| Compound | Symmetry | Case | Theory | Remark | Result | measured |
|---|---|---|---|---|---|---|
| Ag$_{2}$NiAu | P4/mmm | P = 6 GPa | HISS+SOC | - | volume 15.0 Å³/atom | - |
| cubic CaRuO3 | Pm-3m | - | DFT (PBEsol) | doubtful | volume 11.5 Å³/atom | CaRuO3 (Pnma): volume = 11.29 Å³/atom (diffraction) |
| Ti$_{6}$CoS$_{2}$ | P$\bar{6}$2m | - | PBEsol+DMFT | - | largest persistent d-electron local moment in the paramagnet 0.155 Bohr magnetons; largest instantaneous d-shell moment m$_{inst}$ 1.629 Bohr magnetons; mass enhancement m*/m 1.217 | - |
| CrRhAs | P$\bar{6}$2m | ferromagnetic alignment | r2SCAN meta-GGA | - | net magnetic moment μ 1.30 μ_B/atom | - |
| ordered Fe$_{3}$Ga$_{0.5}$In$_{0.5}$ | P4/mmm | - | r2SCAN meta-GGA | - | density of electronic states g(E) within roughly 0.2 eV on either side of the Fermi level 0.516 states/eV per atom; spin polarization P close to the Fermi level -33.58 %; Voigt–Reuss–Hill shear modulus 49.45 GPa; VRH Young's modulus 132.7 GPa; c$_{11}$ 156.5 GPa; c$_{12}$ 132.4 GPa | - |
| Y$_{2}$ZrIr$_{3}$ | P4/mmm | - | PET-MAD-S 1.6 (machine-learned potential) | - | c$_{44}$ 45.97 GPa; Poisson's ratio (Hill) 0.377; v$_{L}$ (polycrystal) 3.988 km s⁻¹; isotropic aggregate V$_{S}$ 1.770 km s⁻¹; Debye temperature derived from elastic moduli 221.3 K | - |
| CrMn$_{2}$I$_{6}$ | C2/m | ε$_{biax}$ = -0.5% in the (001) plane | r2SCAN+rVV10 | - | volume 33.3 Å³/atom | - |
| Yb$_{4}$Sb$_{2}$O | I4/mmm | - | DFT (PBEsol) | - | volume 23.7 Å³/atom | - |